compound  space group  system  functional  remark  result  experiment
Zn4ScCa  No. 47  -2% equibiaxial strain in (001)  r²SCAN  -  lattice constant a 3.271 Å; lattice constant b 4.304 Å; lattice constant c 7.781 Å; density 5.252 g/cm³; mean distance to the nearest neighbour 2.656 Å; shortest distance from Ca to its first shell of neighbours 3.038 Å  -
RbCsH4P2  No. 6  -  GGA-PBEsol  -  volume 24 Å³ per atom  -
CdMg3STe3  No. 160  -  B3LYP  -  volume 32 Å³ per atom  -
AlNi2Mo  No. 123  -  BEEF-vdW  -  lowest optical phonon at the zone centre (negative if imaginary) 155.6 cm⁻¹  -
Pt4Co  No. 87  -  GGA-PBEsol  -  energy of formation 0.0 eV per atom  -
WTiP2  No. 164  -  PBEsol+SOC  -  density of states within about 0.2 eV of the Fermi level 0.380 states/eV per atom; mean Fermi velocity 2.993 10⁵ m/s  -
Al4GaN2P3  No. 119  -1.6% equibiaxial strain in (001)  HSE  -  volume 16 Å³ per atom  -
PtPd5Zr2Sc4  No. 12  -  r²SCAN  -  density of states within about 0.4 eV of the Fermi level 0.531 states/eV per atom; highest zone-centre vibration of the computed cell 226.7 cm⁻¹  -
Ca2BaS3  No. 164  in the BaSr2S3 lattice  PBE0  -  calculated band gap 4.0 eV  -
Al4In3P4As3  No. 160  external pressure of 3 GPa  r2SCAN+D4  -  calculated smallest direct gap 1.659 eV  -
M'-LuTaO4  P2/c  -  optB88-vdW  -  energy relative to the C2/c structure -2.63 meV/atom  -
Zn2IrSr  No. 160  -3% equibiaxial strain in (0001)  SevenNet-l3i5 (machine-learned potential)  -  volume 22 Å³ per atom  -
Ba4PI4Br  No. 12  +1.6% equibiaxial strain in (100)  GGA-PBEsol  -  volume 45 Å³ per atom  -
Cr2AlC  C2/m  -  GGA-PBEsol  -  density of states within about 0.4 eV of the Fermi level 0.869 states/eV per atom; spin polarisation near the Fermi level -14.60 %; largest spin moment on one atom 0.551 μB  -
GaInCu2S4  No. 82  [001], [110] shear strain component = +1.8%  HISS  -  calculated smallest direct gap 2.367 eV; energy relative to the unstrained cell 0.964 meV/atom; shear stress 0.860 GPa  -
Ti2Ge  P63/mmc  on the lattice of Ti2Sn  r²SCAN  -  density of states within about 0.2 eV of the Fermi level 0.594 states/eV per atom; spin polarisation near the Fermi level 14.10 %; largest spin moment on one atom 0.382 μB  -
Al2AgNaS4  No. 82  -2% equibiaxial strain in (001)  HISS  -  volume 22 Å³ per atom  -
Ru6GeSi2  No. 174  -  GGA-PBEsol  -  elastic constant C33 385.5 GPa; elastic constant C44 137.2 GPa; Poisson's ratio (Hill average) 0.325; longitudinal speed of sound in a polycrystal 6.278 km/s; transverse speed of sound in a polycrystal 3.200 km/s; elastic Debye temperature 448.1 K  -
GaAl3As4  R3m  -  OFR2  -  calculated band gap 1.4 eV  Ga0.25Al0.75As (alloy, F-43m): band gap 2.0 eV (300 K, indirect, Schottky barrier photoresponse)
ScZr3N  Pm-3m  -  LAK  -  density of states within about 0.2 eV of the Fermi level 0.981 states/eV per atom  -
Cu2ScLa  No. 123  -  PET-OMat-S (machine-learned potential)  -  volume 20 Å³ per atom  -
AlTiSc2C  No. 123  -  HSE  doubtful: it includes the strain energy of another functional's geometry  energy of formation -0.7 eV per atom  -
Al2GeS  I-42d  -  GGA-PBEsol  -  hole mass (harmonic mean over directions) 0.537 m_e; shear modulus (Hill average) 32.73 GPa; Young's modulus (Hill average) 84.27 GPa; elastic constant C11 91.49 GPa; elastic constant C12 55.50 GPa  -
Ru2CrSi  No. 166  -  HSE  -  net moment 0.0 μB per atom  -
TaB3  C2/m  -  BEEF-vdW  -  density of states within about 0.2 eV of the Fermi level 0.169 states/eV per atom  -
Ba3As2P4N8O6  No. 2  uniaxial strain ε = +2.4% along [001]  MACE-MPA-0 (machine-learned potential)  -  energy relative to the unstrained cell 3.315 meV/atom; uniaxial stress, positive in tension 3.114 GPa  -
Al2GaP3  No. 71  -  r²SCAN  -  lowest optical phonon at the zone centre (negative if imaginary) 94.26 cm⁻¹  -
ZnGeN2  I-42d  +0.5% biaxial strain in the (001) plane  N12  -  volume 11 Å³ per atom  unstrained ZnGeN2 (Pna21): volume 11.40 Å³/atom (diffraction)
Bi4Zr4Cd3Zn  No. 107  -  PET-OMat-S (machine-learned potential)  -  volume 25 Å³ per atom  -
Al3Ni2Mn  No. 123  -  AM05  -  energy of formation -0.5 eV per atom  -
Ag2La2O5  No. 12  -4.5% equibiaxial strain in (100)  SevenNet-l3i5 (machine-learned potential)  -  energy relative to the unstrained cell 37.92 meV/atom; mean in-plane stress, positive in tension -9.171 GPa  -
Zn6Ag2B  Fm-3m  -  SCAN  doubtful: it includes the strain energy of another functional's geometry  energy of formation 0.2 eV per atom  -